monolayer WSSe (Se side down) on Au(111) by r2SCAN+rVV10 with HSE06 band edges (remark: this method failed a lab check: a barrier's change between two contacts, against spectra) → ΦBn 1.10 eV, ΦBp 0.829 eV
hexagonal Mo₂Ga₂C in #194 by DFT (r2SCAN) → bulk modulus 166 GPa [experiment: bulk modulus = 139 GPa (synchrotron X-ray diffraction in a diamond anvil cell)]
P4₂/mnm TiO₂(110) covered by P4₂/mnm IrO₂(100), coincidence cell 2 by r2SCAN+rVV10 (remark: this method failed a lab check: work of separation) → interface separation energy 0.528 J/m^2
Sr2Nb2O7 in Fd-3m, (110) surface by DFT (r2SCAN) → IP 4.39 eV
Pm3̄m RuAl(100)/Pa3̄ ZnSe₂(100) contact by r2SCAN+rVV10 with HSE06 band edges (remark: this method failed a lab check: a barrier's change between two metals on one substrate) → ΦBn 0.468 eV, ΦBp 1.18 eV
I4̄2d MgSiAs₂(001) covered by Im3̄m V(100) by r2SCAN+rVV10 (remark: this method failed a lab check: work of separation) → interface separation energy 3.18 J/m^2
P6₃/mmc Cr₂AlC(0001) covered by Pmmn Cu₃Al(100) by r2SCAN+rVV10 → interface separation energy 4.28 J/m^2, closest atomic contact across the interface 2.39 Å, contact potential difference Φ(Cu₃Al) − Φ(Cr₂AlC) 0.230 eV
Fm3̄m TaN(100) covered by Fd3̄m TiW(110) [bcc (110)], coincidence cell 2 by r2SCAN+rVV10 → interface separation energy 3.93 J/m^2, closest atomic contact across the interface 1.98 Å, contact potential difference Φ(TiW) − Φ(TaN) 1.62 eV
Cmc2₁ Cs₂Se₃(010)/C2/c Ba₂ZnO₃(001) junction by r2SCAN+rVV10 with HSE06 band edges → valence band discontinuity ΔEv (positive if higher in Cs₂Se₃) 0.946 eV, conduction band discontinuity ΔEc (positive if higher in Cs₂Se₃) -1.88 eV
tetragonal magnesium germanium arsenide (MgGeAs₂) in #122 by r2SCAN+rVV10 → atomic volume 24.4 Å^3/atom
Pnma YScO₃(100) covered by Fm3̄m Ir(100), coincidence cell 2 by r2SCAN+rVV10 (remark: this method failed a lab check: work of separation) → interface separation energy 2.13 J/m^2
P63/mmc MoS2(0001) on F-43m ZnSe(110) by r2SCAN+rVV10 → interface separation energy 0.239 J/m^2, closest atomic contact across the interface 3.44 Å, interface dipole potential 0.0499 eV
interface between Sr(111) and LaScO₃(001) (orthorhombic perovskite type) by r2SCAN+rVV10 (remark: this method failed a lab check: a work of adhesion's change between two substrates) → equilibrium contact angle 0 °
monoclinic Ca₂LaAu₃ in #11 by DFT (r2SCAN) → shear modulus of elasticity 21 GPa, modulus of elasticity in tension 56 GPa
MgSSe (Se fraction 0.8125)/InAsP (P fraction 0.375), coherently strained to (110)-oriented Zn₀.₁₂₅Mg₀.₈₇₅Se by HSE06 + spin-orbit coupling → valence band discontinuity ΔEv (positive if higher in MgS₀.₁₈₇₅Se₀.₈₁₂₅) -1.89 eV, calculated Eg(MgS₀.₁₈₇₅Se₀.₈₁₂₅) 3.58 eV, calculated Eg(InAs₀.₆₂₅P₀.₃₇₅) 0.725 eV
interface between Pt(111) and KTaO₃(110) (cubic perovskite type) by r2SCAN+rVV10 → separation between the metal and substrate slabs 1.82 Å